According to PET-OMat-S (machine-learned potential), WZ InP (+2.25% shear strain between [11-20] and [1-100]) (remark: without LO-TO splitting) has a top zone-centre optical mode of 312 cm⁻¹. In the lab, unstrained InP (zinc blende, F-43m) shows a highest zone-centre phonon of 302 cm⁻¹ (confocal micro-Raman).
At the PBEsol level, orthorhombic ordered Sn0.5Ge0.5O2 (Cmmm) (+3% biaxial strain in the (001) plane, other dimensions held) shows an avg. NN distance r_NN of 1.974 Å, a distance from tin to the closest atom in its first coordination shell of 2.047 Å and a longest Sn–neighbour distance in the first coordination sphere of 2.153 Å.
According to LDA+U, PbVSe3 (Pm-3m) (remark: not the ground state) has an electronic density of states near the Fermi level (within about 0.2 eV) of 0.843 states/eV per atom and an electron spin polarization in an energy window around E_F of 67.65 %.
According to PBE, orthorhombic ordered Sc0.5Ga0.5N (Pna21) has a formation energy from the elements of -1.04 eV/atom.
At the EAM (force field) level, tetragonal Fe2CoPd (P4/mmm) (-4.5% biaxial strain in the (001) plane) shows a lowest zone-center optical phonon frequency (negative if imaginary) of 113.7 cm⁻¹.
At the SevenNet-0 (machine-learned potential) level, monoclinic Ru2Co2CuAl3 (P2/m) shows a volume of 12.7 Å³/atom.
According to PBE, tetragonal HfZrSi2O8 (I-4m2) (+2.25% shear strain between [110] and [001]) has a hole eff. mass (directional harmonic avg.) of 2.294 m₀, a strain energy of 1.818 meV/atom and a shearing stress (τ) of 2.312 GPa.
At the PBEsol level, orthorhombic Ta6NbC7 (Immm) shows a formation energy from the elements of -0.68 eV/atom.
According to LAK, alpha′-Ag3In has an electronic density of states near the Fermi level (within about 0.2 eV) of 0.273 states/eV per atom and a Fermi velocity averaged over the Fermi surface of 13.32 10⁵ m/s.
According to SCAN, hexagonal Ti3Co3Ge2Si (P-62m) (remark: doubtful: it includes the strain energy of another functional's geometry) has a formation energy from the elements of -0.68 eV/atom.
At the PBEsol level, anatase-type SnO2 shows a static relative permittivity of 9.6. Measurements on SnO2 (P42/mnm) find a static permittivity of 9 (ceramic).
According to MACE-MPA-0 (machine-learned potential), orthorhombic ordered Ge0.4Sn0.6O2 (Cmmm) has a formation energy from the elements of -1.78 eV/atom.
At the PBEsol level, cubic ordered Cr3Ga0.5Al0.5 (Pm-3) shows a theoretical density of 7.216 g/cm³, an avg. NN distance r_NN of 2.338 Å, a length of lattice vector a of 4.548 Å and an average distance from the Cr site to its 14 nearest neighbors of 2.642 Å.
At the LAK level, orthorhombic ordered Hf0.75Ti0.25O2 (Pmm2) (on the lattice of Hf3SnO8) shows a calculated E_g of 2.89 eV.
According to HSE06@PBE, an atomically thin sheet of ordered MoSe1.75S0.25 (remark: doubtful) has an electron affinity χ of 3.32 eV.
According to WC, hexagonal Sc5PtSb3 (P63/mcm) has an electronic density of states near the Fermi level (within about 0.4 eV) of 0.930 states/eV per atom.